Simulation summary

In experiments on MgSiN2 (Pna21), the smallest direct gap is 6.35 eV (film, optical transmittance). With HSE06@PBE, we obtain for MgSiN2 [R-3m] a theoretical Eg^dir of 6.729 eV.
In experiments on LiGaO2 (Pna21), the optical gap is 5.6 eV (at an unstated temperature, on a sample made by ion exchange). Calculations on the (11-20) facet of α-LiGaO2 [R-3m] (4.4 Å slab) with PBEsol yield a theoretical Eg^dir of 2.099 eV.
With r2SCAN+rVV10, we obtain for the (11-20) facet of AgBiS2 [R-3m] (8.0 Å slab) a theoretical Eg^dir of 1.052 eV.
With r2SCAN+rVV10, we obtain for a free-standing 2D crystal of Tl2O [R-3m] (1 layer thick) a theoretical Eg^dir of 1.175 eV.
In experiments on bulk Na3Sb (α, P63/mmc), the band gap is 1.1 eV. Calculations on the (0001) surface of hexagonal Na3Sb [P63/mmc] (18.9 Å film) with WC yield a theoretical Eg^dir of 0.559 eV.
With PBE+D3(BJ), we obtain for BiSbSeTe2 [P2_1/m] a theoretical Eg^dir of 0.297 eV.
With LDA, we obtain for a (110) film of TiSnS4 (about 8 Å thick (on the ordered crystal's own axes)) a theoretical Eg^dir of 0.531 eV.
Experimentally, WMoS2Se2 (alloy, P63/mmc) has an optical gap of 1.74 eV (nanostructure, UV-Vis absorbance). With SCAN, we obtain for a free-standing 2D crystal of WMoS2Se2 [Cm] (2L) a theoretical Eg^dir of 1.109 eV.
Calculations on the (001) facet of ordered Hf0.5Ti0.5O2 [C2/m] (21.7 Å slab) with PBE yield a theoretical Eg^dir of 3.156 eV.
Calculations on a free-standing 2D crystal of HfZrN2Cl2 [C2/m] (1 layer thick) with PBE+D3(BJ) yield a theoretical Eg^dir of 2.332 eV.
With PBEsol, we obtain for a (001)-cut slab of YN (approximately 7 Å thick) a theoretical Eg^dir of 0.228 eV.
As measured, bulk ZnTe (F-43m) has a band gap of 2.26 eV (298 K). Calculations on the (110) surface of ZnTe [F-43m] (6.4 Å film) with HSE06 yield a theoretical Eg^dir of 2.693 eV.